tremolite (Ca₂H₂Mg₅O₂₄Si₈)
functional: r²SCAN
bulk-to-shear modulus ratio: 1.43
longitudinal wave velocity: 7.48 km/s
speed of sound (transverse waves): 4.50 km/s
average sound velocity: 4.98 km/s
Debye temperature (Θ_D): 665 K
minimal lattice thermal conductivity (k_min): 1.8 W/(m·K)

monoclinic RuSc₃Zr (C2/m)
functional: r²SCAN
unscreened Drude plasma energy: 2.17 eV
lowest principal unscreened plasma frequency: 1.62 eV
ħω of the lowest plasmon: 13.39 eV
solar-weighted absorptance of an optically thick sample: 44 %
T_vis of a 10 nm film: 25 %
width of the hyperbolic region: 0.00 eV

PdGaSb (F-43m)
functional: r²SCAN
Im ε_inter at ħω = 3 eV: 12
Im ε_inter at ħω = 5 eV: 7.2

CaZrSe3 (Pnma)
functional: r2SCAN+rVV10 shifted to the HSE06 gap
calculated offset of the absorption onset above the band gap: 0.59 eV
direct-transition absorption onset at α = 10 × 10⁴ cm⁻¹: 2.37 eV
α_dir(589 nm): 8.4 per μm
ideal solar cell efficiency η (thickness L = 0.5 μm, direct absorption): 17.6 %

tetragonal AgCdCs₂F₆ (I4/mmm)
functional: r²SCAN
V_zz(Cs): 1.71 ×10²¹ V/m²
Cs quadrupolar asymmetry parameter η_Q: 0.00
magnitude of C_Q(Cs): 0.141 MHz
highest NQR transition frequency for Cs: 0.030 MHz
V_zz(Ag): -16.4 ×10²¹ V/m²
Ag quadrupolar asymmetry parameter η_Q: 0.00

tetragonal BeTe₂Zn (P-4m2)
functional: r2SCAN+rVV10
electron occupation of the 3d subshell per zinc atom: 10
band center ε_3d − E_VBM of occupied Zn states: -6.99 eV
electron occupation of the 5s subshell per tellurium atom: 1.6
band center ε_5s − E_VBM of occupied Te states: -11.31 eV
electron occupation of the 5p subshell per tellurium atom: 4.6
band center ε_5p − E_VBM of occupied Te states: -2.73 eV

VW5Mo6 (Immm)
functional: r²SCAN
elastic shear modulus: 137 GPa
tensile modulus: 355 GPa
Poisson ratio (ν): 0.29
crystallographic density D_x: 13.8 g/cc
hydrostatic bulk modulus: 287 GPa
universal anisotropy: 0.15

hexagonal ordered CeI₁.₅Cl₁.₅ (P-6)
functional: r2SCAN+U
electron density-of-states effective mass: 27 m₀
conduction-band effective DOS at room temperature: 3.5e+21 cm⁻³
splitting between the lowest CB and the next like-spin CB: 0.00 eV
energy distance to the bottom of the conduction band of opposite spin: 0.82 eV
valence-band hole effective mass: 8.1 m₀
m_h* (DOS): 6.5 m₀

monoclinic Al₄Mn₃Rh (P2/m)
functional: r²SCAN
bulk elastic modulus: 108 GPa

hexagonal PtSr₂ (P-62m)
functional: r²SCAN
Im ε_inter at ħω = 3 eV: 6.7
Im ε_inter at ħω = 5 eV: 5.1

sanguite (Cl₃CuK)
functional: r2SCAN+rVV10 shifted to the HSE06 gap
RI at 589 nm (vibration direction 8° from a): 1.75
n (E ∥ b, λ = 589 nm): 1.82
refractive index at 589 nm approximately along c*: 2.15
lab value: refractive index 1.67 (at 589 nm, least principal value, grain immersion in white light)

monoclinic AsEuLiS₃ (P2₁/c)
functional: r²SCAN
magnitude of C_Q(Eu): 61.9 MHz
highest NQR transition frequency for Eu: 18.3 MHz
V_zz(As): -18.4 ×10²¹ V/m²
As quadrupolar asymmetry parameter η_Q: 0.25
magnitude of C_Q(As): 138 MHz
highest NQR transition frequency for As: 69.9 MHz

TlNi2S3 (P-3m1)
functional: HSE
calculated bandgap energy: 0.98 eV

monoclinic I₄SrV (C2/m)
functional: r2SCAN+U+rVV10
effective mass of holes within the layers: 3.2 m₀
m_h* (DOS): 3.1 m₀
effective density of states at the valence band edge at room temperature: 1.4e+20 cm⁻³
valence-band separation E_v1 − E_v2 within the VBM spin channel: 0.04 eV
separation of the valence-band edges of the two spin channels: 0.53 eV

orthorhombic InMgSnY (Pmmm)
functional: r²SCAN
CIELAB lightness: 84
colour parameter a*: 1
b* value: 1
CIELAB chroma: 1

orthorhombic IrOY₃ (Cmcm), 193Ir Mössbauer spectrum
functional: r²SCAN
isomeric shift of iridium referred to Ir metal: 2.40 mm/s

tetragonal Au₂LaSr (P4/mmm)
functional: r²SCAN
Im ε_inter at ħω = 3 eV: 2.5
Im ε_inter at ħω = 5 eV: 5.9

YScMn2Ge2C (Cm)
functional: r²SCAN
magnetization M: 0.01 μB/atom

Ta5B2P (I4/mcm)
functional: r²SCAN
C11: 525 GPa
C12: 134 GPa
C13: 152 GPa
C33: 478 GPa
C44: 200 GPa
C66: 163 GPa

trigonal Co₈Mg₃Sc (P3m1)
functional: r²SCAN
magnetization: 0.88 T
spin polarization at the Fermi level: -57 %

monoclinic GaIrNi (C2/m)
functional: r²SCAN
average net Bader charge per Ni atom: 0.13 e
average net Bader charge per Ir atom: -0.84 e
average net Bader charge per Ga atom: 0.71 e

orthorhombic F₅Mn₆O₇ (Amm2)
functional: r2SCAN+U
magnetization M: 0.06 μB/atom

monoclinic K₃Pa₂Se₆Tl (C2/m)
functional: r2SCAN+rVV10
average net Bader charge per K atom: 0.81 e
average net Bader charge per Tl atom: 0.50 e
average net Bader charge per Pa atom: 2.09 e
average net Bader charge per Se atom: -1.18 e

rhombohedral Ag₂Cl₆NaPu (R-3)
functional: r2SCAN+U
formation energy relative to the convex hull: 24 meV per atom
crystallographic density D_x: 4.34 g/cc

orthorhombic Ba₂BiCsO₅ (Immm)
functional: r²SCAN
V_zz(Cs): 18.1 ×10²¹ V/m²
Cs quadrupolar asymmetry parameter η_Q: 0.32
magnitude of C_Q(Cs): 1.50 MHz
highest NQR transition frequency for Cs: 0.319 MHz
V_zz(Ba): 7.60 ×10²¹ V/m²
Ba quadrupolar asymmetry parameter η_Q: 0.68

orthorhombic At₄Na₂Pb (Cmmm)
functional: r2SCAN+rVV10
hole effective mass along b: 1.0 m₀
hole effective mass along c: 1.1 m₀
hole effective mass along [100]: 1.1 m₀

tetragonal CaGeNi₂Si (I4mm)
functional: r²SCAN
Ca-3d N(E_F) per eV per Ca atom: 0.35
Ni-3d N(E_F) per eV per Ni atom: 0.68
Ge-4s N(E_F) per eV per Ge atom: 0.038
Ge-4p N(E_F) per eV per Ge atom: 0.41
Si-3p N(E_F) per eV per Si atom: 0.40

blödite-type Na₂Cd(SO₄)₂·4H₂O
functional: r2SCAN + SOC
spin splitting of the valence band: 0.00 meV
valence-band spin-splitting coefficient α: 0.00 eV Å
spin splitting Δ_CB: 0.00 meV
spin-splitting strength α in the conduction band: 0.00 eV Å

triclinic F₅NaPu (P-1)
functional: r2SCAN+U
distance between the nearest plutonium and fluorine atoms: 2.11 Å
distance between the nearest sodium and fluorine atoms: 2.26 Å

monoclinic Si₂Ti₈V (C2/m)
functional: r²SCAN
distance between the nearest titanium and silicon atoms: 2.55 Å
distance between the nearest titanium and vanadium atoms: 2.61 Å

monoclinic O₁₂Sc₂Se₄Zn (Pc)
functional: r²SCAN
bulk-to-shear modulus ratio: 1.82
longitudinal wave velocity: 4.29 km/s
speed of sound (transverse waves): 2.42 km/s
average sound velocity: 2.69 km/s
Debye temperature (Θ_D): 323 K
minimal lattice thermal conductivity (k_min): 0.83 W/(m·K)

monoclinic SbSe₃Te (P2₁/m)
functional: r2SCAN+rVV10
electron occupation of the 5s subshell per antimony atom: 1.9
band center ε_5s − E_F of occupied Sb states: -8.91 eV
electron occupation of the 5p subshell per antimony atom: 2.5
electron occupation of the 5s subshell per tellurium atom: 1.9
band center ε_5s − E_F of occupied Te states: -12.00 eV
electron occupation of the 5p subshell per tellurium atom: 3.5